DFT results

We ran DFT-r2SCAN on Ba$_{4}$Hg$_{3}$Ga in Pmm2, #25 and found that its density ρ is 6.799 g/cm3, its average distance from each atom to its closest neighbor is 3.402 Å, its a is 4.372 Å, its unit cell dimension b is 5.351 Å, its c lattice constant is 12.74 Å and its average distance from Ba to its 7 nearest neighbors is 3.542 Å.

We ran DFT-PBEsol on Ta2Cr3Co in R-3m and found that its density ρ is 12.18 g/cm3, its average distance from each atom to its closest neighbor is 2.515 Å, its a is 4.726 Å, its c lattice constant is 12.19 Å and its average distance from Ta to its 16 nearest neighbors is 2.852 Å.

We ran DFT-r2SCAN on IrGe in P6$_{3}$/mmc, #194 and found that its density ρ is 13.56 g/cm3, its average distance from each atom to its closest neighbor is 2.535 Å, its a is 3.690 Å, its c lattice constant is 5.498 Å and its average distance from Ge to its 6 nearest neighbors is 2.535 Å.

When Hf4Ga2BC in R3m (1 + 1 superlattice) is calculated with DFT-r2SCAN, the density ρ is 10.78 g/cm3, the average distance from each atom to its closest neighbor is 2.460 Å, the a is 3.312 Å, the c lattice constant is 42.60 Å, the average distance from C to its 6 nearest neighbors is 2.280 Å and the average distance from B to its 6 nearest neighbors is 2.314 Å.

When Cr$_{6}$SnGe in P-3m1, #164 (m/n superlattice, m = 2, n = 2) is calculated with DFT-r2SCAN, the density ρ is 8.013 g/cm3, the average distance from each atom to its closest neighbor is 2.461 Å, the a is 5.331 Å, the c lattice constant is 8.476 Å, the average distance from Ge to its 12 nearest neighbors is 2.670 Å and the average distance from Sn to its 12 nearest neighbors is 2.717 Å.

We ran DFT-HSE06 on YBiO$_{4}$ in C2/c, #15 and found that its density ρ is 7.660 g/cm3, its average distance from each atom to its closest neighbor is 2.061 Å, its a is 7.269 Å, its unit cell dimension b is 11.13 Å, its c lattice constant is 5.227 Å and its conventional unit cell angle β is 132.1 deg.

We ran DFT-HSE06 on Mg2Cd2Hg2S4TeSe in Cm (2 + 2 superlattice) and found that its density ρ is 5.210 g/cm3, its average distance from each atom to its closest neighbor is 2.522 Å, its a is 7.336 Å, its unit cell dimension b is 12.67 Å, its c lattice constant is 14.08 Å and its conventional unit cell angle β is 100.3 deg.

We ran DFT-r2SCAN on Pt$_{2}$CuAl$_{3}$ in Cmmm, #65 and found that its density ρ is 10.63 g/cm3, its average distance from each atom to its closest neighbor is 2.610 Å, its a is 4.153 Å, its unit cell dimension b is 12.48 Å, its c lattice constant is 3.222 Å and its average distance from Pt to its 14 nearest neighbors is 2.809 Å.

We ran DFT-HSE06 on Al$_{2}$SSe$_{2}$ in I4$_{1}$md, #109 and found that its density ρ is 2.957 g/cm3, its average distance from each atom to its closest neighbor is 2.286 Å, its a is 6.975 Å, its c lattice constant is 11.26 Å and its average distance from Al to its 4 nearest neighbors is 2.376 Å.

We ran DFT-r2SCAN on LaYAu$_{2}$O$_{4}$ in P-3m1, #164 (m/n superlattice, m = 1, n = 1) and found that its density ρ is 7.921 g/cm3, its average distance from each atom to its closest neighbor is 2.100 Å, its a is 3.720 Å, its c lattice constant is 12.00 Å, its average distance from Y to its 6 nearest neighbors is 2.332 Å and its average distance from La to its 6 nearest neighbors is 2.397 Å.

When HfTiS4 in P-3m1 (2 + 2 superlattice) is calculated with r²SCAN+D3(BJ), the density ρ is 4.729 g/cm3, the average distance from each atom to its closest neighbor is 2.482 Å, the a is 3.528 Å, the c lattice constant is 23.10 Å, the average distance from Hf to its 6 nearest neighbors is 2.518 Å and the average distance from Ti to its 6 nearest neighbors is 2.446 Å.

When Fe$_{3}$Ni in C2/m, #12 is calculated with DFT-PBEsol, the density ρ is 8.657 g/cm3, the average distance from each atom to its closest neighbor is 2.421 Å, the a is 8.262 Å, the unit cell dimension b is 2.421 Å, the c lattice constant is 4.381 Å and the conventional unit cell angle β is 98.00 deg.

As measured, Nb3Tl (Pm-3n) has a = 5.297 Å (diffraction). When Nb3Tl in Pm-3n is calculated with DFT-r2SCAN, the density ρ is 10.63 g/cm3, the average distance from each atom to its closest neighbor is 2.740 Å, the a is 5.324 Å and the average distance from Tl to its 12 nearest neighbors is 2.976 Å.

Experiment gives CdSiAs2 (I-42d) a density of 5.117 g/cm³ (chalcopyrite, X-ray) and a = 5.884, c = 10.882 Å (chalcopyrite, 298 K). When chalcopyrite cadmium silicon arsenide is calculated with DFT-HSE06, the density ρ is 5.037 g/cm3, the average distance from each atom to its closest neighbor is 2.435 Å, the a is 5.914 Å, the c lattice constant is 10.95 Å and the average distance from As to its 4 nearest neighbors is 2.507 Å.

We ran DFT-PBEsol on CoIrNiPtCu$_{6}$ in Pm, #6 (m/n superlattice, m = 1, n = 1) and found that its density ρ is 12.38 g/cm3, its average distance from each atom to its closest neighbor is 2.523 Å, its a is 4.372 Å, its unit cell dimension b is 2.599 Å, its c lattice constant is 10.54 Å and its conventional unit cell angle β is 96.72 deg.

When Hf$_{4}$GaSn in Pbcm, #57 (m/n superlattice, m = 2, n = 2) is calculated with DFT-r2SCAN, the density ρ is 12.02 g/cm3, the average distance from each atom to its closest neighbor is 2.808 Å, the a is 13.57 Å, the unit cell dimension b is 6.779 Å, the c lattice constant is 5.422 Å and the average distance from Sn to its 10 nearest neighbors is 2.921 Å.

We ran DFT-r2SCAN on Pb3SnSe2S2 in Pmm2 (2 + 2 superlattice) and found that its density ρ is 7.191 g/cm3, its average distance from each atom to its closest neighbor is 2.911 Å, its a is 4.273 Å, its unit cell dimension b is 8.543 Å, its c lattice constant is 12.18 Å and its average distance from S to its 6 nearest neighbors is 3.010 Å.

We ran DFT-PBEsol on Ca$_{4}$Co$_{3}$Ir$_{3}$Pb$_{2}$ in R-3m, #166 (m/n superlattice, m = 1, n = 1) and found that its density ρ is 9.849 g/cm3, its average distance from each atom to its closest neighbor is 2.802 Å, its a is 5.435 Å, its c lattice constant is 26.26 Å, its average distance from Ir to its 6 nearest neighbors is 2.738 Å and its average distance from Co to its 6 nearest neighbors is 2.681 Å.

Experimentally, PtCo3 (Pm-3m) has a = 3.664 Å. When PtCo3 in Pm-3m is calculated with DFT-PBEsol, the density ρ is 13.18 g/cm3, the average distance from each atom to its closest neighbor is 2.549 Å, the a is 3.605 Å and the average distance from Co to its 12 nearest neighbors is 2.549 Å.

When ZrNbC in P-3m1, #164 (m/n superlattice, m = 4, n = 4) is calculated with DFT-r2SCAN, the density ρ is 6.954 g/cm3, the average distance from each atom to its closest neighbor is 2.242 Å, the a is 3.218 Å, the c lattice constant is 20.89 Å, the average distance from Nb to its 3 nearest neighbors is 2.210 Å and the average distance from Zr to its 3 nearest neighbors is 2.290 Å.

When GeSSe (β) is measured, the density is 3.6 g/cm³ (phase obtained by shock compression). We ran r²SCAN+D3(BJ) on GeSSe in C2/m, #12 and found that its density ρ is 3.695 g/cm3, its average distance from each atom to its closest neighbor is 2.276 Å, its a is 10.76 Å, its unit cell dimension b is 5.994 Å, its c lattice constant is 6.138 Å and its conventional unit cell angle β is 123.5 deg.

When VCrPt$_{2}$ in P4/mmm, #123 (m/n superlattice, m = 3, n = 3) is calculated with DFT-PBEsol, the density ρ is 15.15 g/cm3, the average distance from each atom to its closest neighbor is 2.652 Å, the a is 2.652 Å, the c lattice constant is 23.06 Å, the average distance from V to its 12 nearest neighbors is 2.689 Å and the average distance from Cr to its 12 nearest neighbors is 2.659 Å.

We ran DFT-r2SCAN on HfTiAg$_{2}$ in P2$_{1}$/m, #11 (m/n superlattice, m = 2, n = 2) and found that its density ρ is 9.950 g/cm3, its average distance from each atom to its closest neighbor is 2.887 Å, its a is 6.009 Å, its unit cell dimension b is 3.011 Å, its c lattice constant is 8.156 Å and its conventional unit cell angle β is 90.14 deg.

We ran DFT-r2SCAN on LaScZr$_{2}$P$_{4}$ in P2/m, #10 (m/n superlattice, m = 1, n = 1) and found that its density ρ is 4.925 g/cm3, its average distance from each atom to its closest neighbor is 2.690 Å, its a is 6.681 Å, its unit cell dimension b is 3.852 Å, its c lattice constant is 6.796 Å and its conventional unit cell angle β is 109.1 deg.

We ran DFT-r2SCAN on Pt$_{4}$CuAl$_{3}$ in Pmmm, #47 and found that its density ρ is 13.67 g/cm3, its average distance from each atom to its closest neighbor is 2.630 Å, its a is 3.549 Å, its unit cell dimension b is 3.983 Å, its c lattice constant is 7.948 Å and its average distance from Pt to its 8 nearest neighbors is 2.667 Å.

When Pt$_{2}$Pd$_{2}$SiGe in P4mm, #99 (m/n superlattice, m = 1, n = 1) is calculated with DFT-r2SCAN, the density ρ is 12.55 g/cm3, the average distance from each atom to its closest neighbor is 2.375 Å, the a is 3.839 Å, the c lattice constant is 6.319 Å, the average distance from Si to its 9 nearest neighbors is 2.594 Å and the average distance from Ge to its 9 nearest neighbors is 2.659 Å.

We ran DFT-HSE06 on CsNaZn$_{2}$As$_{2}$ in P4mm, #99 and found that its density ρ is 4.526 g/cm3, its average distance from each atom to its closest neighbor is 2.826 Å, its a is 4.251 Å, its c lattice constant is 8.861 Å and its average distance from As to its 4 nearest neighbors is 2.609 Å.

When Ba$_{2}$Ga$_{6}$SiGe in Amm2, #38 (m/n superlattice, m = 1, n = 1) is calculated with DFT-r2SCAN, the density ρ is 5.919 g/cm3, the average distance from each atom to its closest neighbor is 2.763 Å, the a is 6.601 Å, the unit cell dimension b is 6.613 Å, the c lattice constant is 10.20 Å and the average distance from Si to its 5 nearest neighbors is 2.611 Å.

We ran DFT-r2SCAN on CdTiAl2 in P4/mmm and found that its density ρ is 5.302 g/cm3, its average distance from each atom to its closest neighbor is 2.858 Å, its a is 4.108 Å, its c lattice constant is 3.976 Å and its average distance from Al to its 12 nearest neighbors is 2.874 Å.

When Ag$_{2}$AuIn in P3m1, #156 is calculated with DFT-r2SCAN, the density ρ is 11.65 g/cm3, the average distance from each atom to its closest neighbor is 2.907 Å, the a is 3.033 Å, the c lattice constant is 9.436 Å and the average distance from In to its 12 nearest neighbors is 3.010 Å.

We ran DFT-r2SCAN on ReSSe in F-43m, #216 and found that its density ρ is 8.643 g/cm3, its average distance from each atom to its closest neighbor is 2.428 Å, its a is 9.704 Å and its average distance from Se to its 3 nearest neighbors is 2.633 Å.

When In$_{2}$TeSe in R3m, #160 is calculated with DFT-r2SCAN, the density ρ is 6.379 g/cm3, the average distance from each atom to its closest neighbor is 2.966 Å, the a is 4.189 Å, the c lattice constant is 22.41 Å and the average distance from In to its 6 nearest neighbors is 3.062 Å.